compound; symmetry; method; result; measured
GdTi3Te6; R-3; r2SCAN; volume 28.6 Å³ per atom; -
Ca2CrAs2; Ibam; r2SCAN; "largest atomic moment 3.30 μB; magnetisation 0.00 T; lead of parallel spins over the best other order -64 meV per magnetic atom"; -
NaCuFe4O8; R3m; r2SCAN; "largest atomic moment 3.84 μB; magnetisation 0.92 T; lead of parallel spins over the best other order -139 meV per magnetic atom"; -
zinc-blende manganese selenide; F-43m; r2SCAN; "largest atomic moment 4.25 μB; magnetisation 0.00 T; lead of parallel spins over the best other order -137 meV per magnetic atom"; -
KSbP2S6; P21; r2SCAN; "energy given off on taking up O2 5.80 eV per molecule; mass that the first step takes up as O2 3.9 %"; -
Ba2NiIrO6; R-3m; r2SCAN; splitting of the conduction edge between the spins 0.36 eV; -
Si4As2S11; Amm2; HSE06; computed band gap 3.11 eV; -
YZrTaO6; C2/c; r2SCAN; bulk modulus 130 GPa; -
MnCoAs; Pnma; PBE; volume 12.8 Å³ per atom; -
zinc-blende CdTe; F-43m; HSE06; volume 35.5 Å³ per atom; volume = 34.01 Å³/atom (diffraction)
Cs5AuSn4; P-4m2; r2SCAN; energy of formation -0.30 eV per atom; -
C5H2NBrCl4; P1; r²SCAN+rVV10; energy of formation -0.04 eV per atom; -
Mn3O4; C2/c; r²SCAN+U; net moment 0.00 μB per atom; Mn3O4 (spinel): saturation moment per atom = 0.264 μB
BaCa2As2; P-3m1; r2SCAN; volume 32.9 Å³ per atom; -
NpRu2Si2; I4/mmm; r2SCAN; "density 9.81 g/cm³; energy above competing phases -159 meV/atom; cohesive energy 6.12 eV/atom; states at Fermi level 0.51 per eV per atom"; -
LiBi3O4I2; Amm2; HSE06; computed band gap 2.72 eV; -